Calculated properties

| formula | symmetry | case | method | result | experimental value |
|---|---|---|---|---|---|
| CoCd2Br6(0001) surface | P-31m, no. 162 | - | r²SCAN+rVV10 | surface energy σ 0.11 J m⁻² | - |
| ZnHgSeS(11-20) surface | R3m, no. 160 | - | the study of adsorption in HSE06 (starting from r²SCAN's structures) | hydrogen adsorption energy calculated with the HSE06 hybrid functional 0.83 eV | - |
| Co3Y2Si(20-25) surface | R-3m, no. 166 | spin-paired calculation | PBEsol | work function Φ 3.43 eV | - |
| NaLa(CO3)2 | Pmc21 | - | PBEsol ΔSCF, scaled to measurement | estimated position of the lowest-energy 4f–5d absorption of trivalent cerium 3.61 eV | - |
| Ba3GaN3 | P63/m | - | r²SCAN+rVV10 | calculated band gap 0.55 eV | - |
| Ga2Ir4SrGe4 | I-42m, no. 121 | - | r2SCAN | calculated lowest direct bandgap 0.50 eV | - |
| Cu4Sc3Ge4(015) surface | Immm, no. 71 | - | r2SCAN | surface energy σ 1.48 J m⁻² | - |
| Cu4NdSi2 | P42/mnm, no. 136 | - | r2SCAN | signed spin polarisation of the current (majority +, minority −) 0.00 %; smallest unscreened plasma frequency for any polarisation direction 3.44 eV; ħω_p (largest principal component) 4.90 eV; ρ0λ 17.0 10⁻¹⁶ Ω m²; (ρλ)_min (best transport axis) 11.7 10⁻¹⁶ Ω m²; (ρλ)_max (worst axis) 22.1 10⁻¹⁶ Ω m² | - |
| Ti4SiC2(130) surface | Cmcm, no. 63 | - | r²SCAN+rVV10 | work function Φ 4.22 eV | - |
| wurtzite ZnS | - | - | r²SCAN+rVV10 | volume per atom 19.4 Å3/atom | volume 19.81 Å³/atom (diffraction) |
| CrNb8Lu7C16 | P-1, no. 2 | spin-paired calculation | r2SCAN | mass per unit volume 9.41 g cm⁻³; atomization energy per atom 7.04 eV per atom; density of states at the Fermi level 0.342 per eV per atom | - |
| Hg2TeCl3(10-2) surface | P21/c, no. 14 | - | r²SCAN+rVV10 | electron affinity χ from a semilocal functional 4.72 eV; ionization potential (semilocal DFT) 7.11 eV | - |
| Al7Co2Fe2 | C2/m, no. 12 | - | a learned potential, on slabs that it relaxed and DFT didn't | mean surface energy γ of the equilibrium morphology (slabs relaxed by ML force field, not by DFT) 2.02 J m⁻²; relative area of the predominant {hkl} family on the equilibrium crystal shape (ECS), from MLIP-optimized slabs without DFT reoptimization 15 %; flatness of the equilibrium crystal shape from slabs relaxed with a machine-learning potential rather than DFT 1.03; equilibrium crystal shape (ECS) elongation from MLFF-relaxed slabs without DFT relaxation 1.116; Wulff particle sphericity Ψ (surface slabs relaxed by a machine-learning force field, not DFT) 0.97 | - |
| Hg3Ca5 | I4/mcm, no. 140 | - | r²SCAN+rVV10 | volume per atom 30.1 Å3/atom | volume 30.81 Å³/atom (diffraction) |
| orthorhombic NiMnGe | - | - | r2SCAN | mass per unit volume 7.83 g cm⁻³; energy above the lowest-energy combination of other phases 14 meV/atom; atomization energy per atom 4.24 eV per atom; density of states at the Fermi level 0.45 per eV per atom | - |
| TlPO3 | P-421c, no. 114 | - | DD-RSH-CAM with spin-orbit coupling | calculated band gap 5.62 eV | - |